PbPtAsO6 [P312, no. 149], Cu_i^0, 27-atom cell, from the pure elements; SevenNet-l3i5 (machine-learned potential); formation energy: -0.1 eV
Ni2PdPt(11-20) [R-3m, no. 166], 4.0 Å film; r²SCAN; work function: 4.6 eV
SrPdSb [I41md], Na substituting for Sr, 1 in 10; PBEsol; density of states within about 0.4 eV of the Fermi level: 0.463 states/eV per atom
Ca4O3F2(110) [C2/m, no. 12], 12.6 Å film; vdW-DF3-opt1; electron affinity: 2.0 eV
NiCoFe3, (11-20) surface slab, about 7 Å thick, with Ru for the outermost Fe; HSE06; calculated band gap: 0.0 eV
MnB(100) [Cmcm, no. 63], 5.8 Å film; r²SCAN; density of states within about 0.2 eV of the Fermi level: 0.470 states/eV per atom; spin polarisation near the Fermi level: -32.52 %; largest spin moment on one atom: 3.503 μB
HgBa2AsSb(010) [P21/m, no. 11], 4.7 Å film; optB88-vdW (remark: doubtful: it includes the strain energy of another functional's geometry); surface energy: 0.6 J/m²
AgPd6Fe2(100) [C2/m, no. 12], 8.1 Å film; r²SCAN; mean distance to the nearest neighbour: 2.571 Å; distance between the film's outermost nuclei: 6.860 Å; shortest distance between two atoms: 2.386 Å
Al3Ga4CuLa2 [C222, no. 21], Ni_Al (5-fold site), 1 in 9; r²SCAN; substitution energy: -0.8 eV
Al2TaTi3C2(11-20) [P3m1, no. 156], 7.6 Å film; PET-OMat-S (machine-learned potential); surface energy: 2.4 J/m²
HgCu2SiSe2Te2 [Fmm2, no. 42]; HSE06; calculated band gap: 0.8 eV
NbCrCa2O6 [P21/c, no. 14]; HSE06 (remark: not the ground state); lattice constant a: 5.396 Å; lattice constant b: 5.502 Å; lattice constant c: 9.378 Å; density: 4.672 g/cm³; mean distance to the nearest neighbour: 2.047 Å; β of the conventional cell: 125.0 °; vs expt.: a = 5.42, b = 5.491 Å (powder, Rietveld refinement, on the paper's own axes)
AlSeO4F [P-1, no. 2], Va_F^0, 28-atom cell; WC (remark: doubtful: the cell, or its vacuum, may be too small for this result); largest spin moment on one atom: 0.309 μB
Ga5RhZr3(10-10) [P-62m, no. 189], 22.9 Å film; HISS; work function: 3.6 eV
NiNbGe(001) [I4/mmm, no. 139], 6.4 Å film; r²SCAN; surface energy: 2.1 J/m²
Co2Pt, (110) film, about 7 Å thick ({100} on the underlying cubic axes); BEEF-vdW; work function: 5.2 eV
ordered Cd0.25Zn0.75Se0.75Te0.25(11-20) [P3m1, no. 156], 4.1 Å film; PBEsol; surface energy: 0.2 J/m²
Cu3Mo2O9 [P-1], Br substituting for O (site 3 of 9), 1 in 18; r²SCAN (remark: doubtful); substitution energy: 2.5 eV
Rh5Ge3 [Pbam]; r²SCAN; volume: 14 Å³ per atom
Cu2Sb-type AlMnGe, Cu_Mn, 1 in 8; r2SCAN+rVV10; substitution energy: 0.9 eV
InCuPd2(100) [I4/mmm, no. 139], 4.1 Å film; r2SCAN+SOC (remark: doubtful); density of states within about 0.2 eV of the Fermi level: 0.361 states/eV per atom
Pd3Zr3Mg2 [P63/mcm, no. 193], Mg_Zr^0, 32-atom cell; r²SCAN; mean outward shift of the defect site's first shell of neighbours: -0.007 Å; largest shift of a host atom: 0.064 Å
InLi2SbSe4(100) [I-4m2, no. 119], 5.6 Å film; PBEsol; surface energy: 0.2 J/m²
Ge [P43212, no. 96]; HSE06; calculated widest gap near the Fermi level: 0.952 eV; calculated gap between filled and empty levels: 0.952 eV
Fe2YbGe2(100) [I4/mmm, no. 139], 7.7 Å film; HSE06; density of states within about 0.2 eV of the Fermi level: 0.287 states/eV per atom; spin polarisation near the Fermi level: 16.62 %
FeCo3Al2 [P4/mmm], neutral Co vacancy (14-fold site), 24-atom cell, from the pure elements; vdW-DF2 (remark: doubtful: it includes the strain energy of another functional's geometry); formation energy: 0.8 eV
Nb2AlC MAX phase [P63/mmc], Cd substituting for Al, 12.5% Cd; HSE06; density of states within about 0.4 eV of the Fermi level: 0.311 states/eV per atom
GaIn2NaF6 [Fm-3m, no. 225], Pb_Ga, 1 in 4; HSE06; calculated widest gap near the Fermi level: 3.196 eV; calculated gap between filled and empty levels: 0.000 eV; net spin moment of the cell: 1 μB; largest spin moment on one atom: 0.095 μB
Ni2ZrSi2 [I4/mmm, no. 139], Re_Ni, 1 in 10; r2SCAN+rVV10; substitution energy: 1.4 eV
MgCN2 [R-3m, no. 166]; LDA; electron effective mass: 0.93 electron masses
CoAuNa2O4 [Amm2, no. 38]; PBEsol (remark: not the ground state); largest spin moment on one atom: 1.465 μB
TiK2F5(100) [Immm, no. 71], 4.0 Å film; r²SCAN; electron affinity: 0.8 eV